[DFT (PBEsol)] Ir3Cu4Al5 (#35): mean atomic volume = 13.6 Å3/atom
[revTPSS] MoAg (#65), +1.5% uniaxial strain along [100]: D(E) averaged from about 0.2 eV below to about 0.2 eV above EF = 0.684 states/eV per atom, mean Fermi velocity ⟨vF⟩ = 5.670 10⁵ m/s
[DFT (PBE)] CuAu-ordered GaAlN2 (P-4m2), -2% biaxial strain in the (001) plane: lowest q = 0 optical phonon frequency ν_opt (minus sign if imaginary) = 244.4 cm^-1
[DFT (LDA)] CsNaSnF6 (#156): formation energy per atom = -2.80 eV atom⁻¹
[revPBE] Ti2MnOs (#225), at 3 GPa: D(E) averaged from about 0.2 eV below to about 0.2 eV above EF = 0.653 states/eV per atom, mean Fermi velocity ⟨vF⟩ = 4.323 10⁵ m/s, near-EF spin polarization = -27.71 %, largest atomic spin magnetic moment = 0.656 Bohr magnetons
[GFN1-xTB (tight binding)] PbSi7 (#6): computed energy gap = 0.00 eV
[revPBE] Te (Pm-3m), +1.12% shear strain between [100] and [001]: D(E) averaged from about 0.2 eV below to about 0.2 eV above EF = 0.538 states/eV per atom, mean Fermi velocity ⟨vF⟩ = 16.12 10⁵ m/s
[SCAN] ferroelectric LiNbO3 (R3c), -1.5% biaxial strain in the (0001) plane (remark: doubtful): conduction-band effective mass = 1.11 m₀
[PBE0@PBE] YAlSe3 (#194): computed energy gap = 1.66 eV
[DFT (LDA)] GeSi3C3Sn (#156) (remark: doubtful: it includes the strain energy of another functional's geometry): formation energy per atom = 0.25 eV atom⁻¹
[DFT (r2SCAN)] Ge2Au2Te5 (#164) (remark: doubtful): D(E) averaged from about 0.2 eV below to about 0.2 eV above EF = 0.420 states/eV per atom
[DFT (PBEsol)] CdAl2Se2Te2 (C2), +1.5% biaxial strain in the (001) plane: conduction-band effective mass = 0.18 m₀
[PET-OMAD-S (machine-learned potential)] CsLiZnF4 (#123), at 6 GPa: mean atomic volume = 14.3 Å3/atom
[DFT (PBEsol)] Cu5NiSn2 (#38), at 2.5 GPa: mean atomic volume = 13.3 Å3/atom
[PW91] MgCuPCl (#25), +1.5% uniaxial strain along [100], other dimensions held: computed energy gap = 0.00 eV
[DFT (PBEsol)] SnSi4C5 (I-4m2), -1.5% biaxial strain in the (100) plane (remark: doubtful): conduction-band effective mass = 0.37 m₀
[HSE06@PBE] Re2O4Cl5 (#1), +0.75% biaxial strain in the (001) plane: magnetic moment per atom = 0.09 Bohr magnetons per atom
[r2SCAN+rVV10] ordered WReS0.5Se3.5 (#6): computed energy gap = 0.00 eV
[PBE+D3(BJ)] WMo3S8 (P-6m2), -1.5% uniaxial strain along [11-20]: average transverse strain = 0.264 %
[rev-vdW-DF2] SnMoS4 (P-6m2): mean atomic volume = 20.0 Å3/atom
[DFT (LDA)] Ge7Si (Pmn21): mean atomic volume = 21.5 Å3/atom
[GW (G₀W₀@PBE)] Janus SnSSe: computed smallest direct gap = 1.410 eV
[DFT (PBEsol)] TiBiAl2O6 (#146): mass density = 6.557 g/cm3, average nearest-neighbor distance = 1.947 Å, cell parameter a = 5.182 Å, unit cell dimension c = 13.29 Å, Al-site bond length averaged over the 6 nearest neighbours = 1.932 Å
[DFT (PBE)] MgCuP (#62): cell parameter a = 6.529 Å, lattice parameter b = 3.852 Å, unit cell dimension c = 7.146 Å, mass density = 4.391 g/cm3, average nearest-neighbor distance = 2.470 Å, min. Cu–1NN distance = 2.406 Å; vs experiment: a = 6.532, b = 3.835, c = 7.17 Å (X-ray diffraction, on the paper's own axes)